{"compound": "Mo3Cu", "space_group": "P2/m", "method": "PBEsol", "formation energy per atom [eV atom⁻¹]": 0.22}
{"compound": "monoclinic SrBaN6Cl2", "space_group": "Pm", "method": "B3LYP+SOC", "aggregate shear-wave velocity V_S [km s⁻¹]": 2.333, "Debye temperature from elastic constants [K]": 289.2}
{"compound": "trigonal Ga2In2Ca", "space_group": "P-3m1", "method": "OFR2", "N(E) within ~0.2 eV of E_F [states/eV per atom]": 0.345}
{"compound": "monoclinic Mg2Si2GeO8", "space_group": "C2", "method": "r2SCAN", "min. optical phonon freq. at Γ (imag. as negative) [cm^-1]": 203.8, "average electronic part of the relative permittivity": 3.052, "isotropically averaged refractive index n(λ → ∞)": 1.747}
{"compound": "orthorhombic KTe", "space_group": "Pbam", "method": "PBEsol", "bulk modulus [GPa]": 18}
{"compound": "SrGa2P2", "space_group": "R-3m", "method": "r2SCAN", "V/N [A^3/atom]": 22.4}
{"compound": "hexagonal SnLaMg", "space_group": "P6_3/mmc", "method": "r2SCAN+SOC", "N(E) within ~0.2 eV of E_F [states/eV per atom]": 0.592}
{"compound": "monoclinic Au2LiNaF8", "space_group": "C2/m", "method": "PBEsol", "remark": "doubtful: two programs disagree under PBEsol", "min. optical phonon freq. at Γ (imag. as negative) [cm^-1]": -29.23}
{"compound": "orthorhombic BAl3P3As", "space_group": "Pmm2", "method": "BEEF-vdW", "V/N [A^3/atom]": 19.1}
{"compound": "tetragonal ZnYSi", "space_group": "I4_1md", "method": "HISS", "V/N [A^3/atom]": 19.7}
{"compound": "Pt2Te2SeS", "space_group": "Pm", "method": "r2SCAN", "remark": "doubtful", "dimensionless electron–phonon coupling λ_el-ph": 0.230, "electron mean free path at 300 K [nm]": 9.688}
{"compound": "orthorhombic PtMn", "space_group": "Pmma", "experiment": "PtMn (P4/mmm): ordered moment = 4.3 μB (for Mn, neutron diffraction)", "method": "r2SCAN", "N(E) within ~0.4 eV of E_F [states/eV per atom]": 0.378, "maximum spin magnetic moment on a single atom [μB]": 4.099}
{"compound": "cubic SnPt4Zr", "space_group": "F-43m", "method": "HSE06", "isotropic Poisson ratio (VRH)": 0.368, "speed of sound (longitudinal, polycrystalline) [km s⁻¹]": 4.309, "aggregate shear-wave velocity V_S [km s⁻¹]": 1.968, "Debye temperature from elastic constants [K]": 254.8}
{"compound": "orthorhombic PbCd3Te4", "space_group": "Pmm2", "method": "HSE06", "computed VBM–CBM gap [eV]": 1.55}
{"compound": "rhombohedral ScBaSe2", "space_group": "R-3m", "method": "HISS", "computed VBM–CBM gap [eV]": 0.00}
{"compound": "Sc2RuNi", "space_group": "P4/mmm", "system": "at 20 GPa", "method": "r2SCAN", "V/N [A^3/atom]": 14.2}
{"compound": "orthorhombic SnMg2O4", "space_group": "Cmc2_1", "system": "pressurized to 5 GPa", "method": "r2SCAN", "V/N [A^3/atom]": 10.3}
{"compound": "InAl7N5As3", "space_group": "Pm", "method": "AM05", "V/N [A^3/atom]": 14.9}
{"compound": "zinc-blende CdTe", "space_group": "F-43m", "experiment": "highest zone-centre phonon = 141 cm⁻¹ (Raman scattering)", "method": "LDA", "remark": "without LO-TO splitting", "ω_max(Γ) [cm^-1]": 150}
{"compound": "orthorhombic Cd4Se3Te", "space_group": "Pmm2", "method": "PBEsol", "remark": "without LO-TO splitting", "ω_max(Γ) [cm^-1]": 185}
{"compound": "tetragonal ZnNiTe", "space_group": "P4/nmm", "method": "LDA", "computed VBM–CBM gap [eV]": 0.00}
{"compound": "cubic PdPt3", "space_group": "Pm-3m", "method": "BEEF-vdW", "remark": "doubtful", "⟨v_F⟩ [10⁵ m/s]": 2.636}
{"compound": "trigonal CuAs", "space_group": "P-3m1", "method": "HSE06", "computed VBM–CBM gap [eV]": 0.00}
{"compound": "cubic ZrRb2Br6", "space_group": "Fm-3m", "system": "constrained to the Rb2ZrCl6 lattice", "method": "HSE06", "average distance from each atom to its closest neighbor [angstrom]": 2.836, "average Br-site bond length (first coordination sphere) [angstrom]": 2.599}
{"compound": "tetragonal CuBeGe2As4", "space_group": "I-42m", "method": "HSE06", "N(E) within ~0.2 eV of E_F [states/eV per atom]": 0.324}
{"compound": "tetragonal Au2Ni4MnMgN2", "space_group": "I4/mmm", "system": "biaxially strained by -1% in the (100) plane", "method": "r2SCAN", "remark": "not the ground state", "c-axis length [angstrom]": 7.954, "theoretical density [g/cm3]": 10.51, "average distance from each atom to its closest neighbor [angstrom]": 2.078, "shortest N–neighbor distance in the first coordination shell [angstrom]": 1.898, "maximum first-shell bond length around nitrogen [angstrom]": 2.079, "(100) out-of-plane strain [%]": 0.935}
{"compound": "orthorhombic SnGaAg", "space_group": "Fmmm", "system": "constrained to the CuGaSn lattice", "method": "r2SCAN", "computed VBM–CBM gap [eV]": 0.00}
{"compound": "tetragonal CGe2Si5", "space_group": "I-42m", "method": "PBEsol", "remark": "without LO-TO splitting", "ω_max(Γ) [cm^-1]": 666}
{"compound": "cubic Sn4Mn", "space_group": "Im-3m", "method": "MACE-MPA-0 (machine-learned potential)", "speed of sound (longitudinal, polycrystalline) [km s⁻¹]": 3.404, "aggregate shear-wave velocity V_S [km s⁻¹]": 1.996, "Debye temperature from elastic constants [K]": 225.1}
{"compound": "CaTa2O6", "space_group": "C2/m", "method": "PBEsol", "bulk modulus [GPa]": 104}
{"compound": "cubic Cu4RhNb", "space_group": "F-43m", "system": "pressurized to 6 GPa", "method": "HSE06", "min. optical phonon freq. at Γ (imag. as negative) [cm^-1]": 92.06}
{"compound": "hexagonal Sn2CuTi6", "space_group": "P-62m", "method": "MACE-MPA-0 (machine-learned potential)", "remark": "without LO-TO splitting", "ω_max(Γ) [cm^-1]": 216}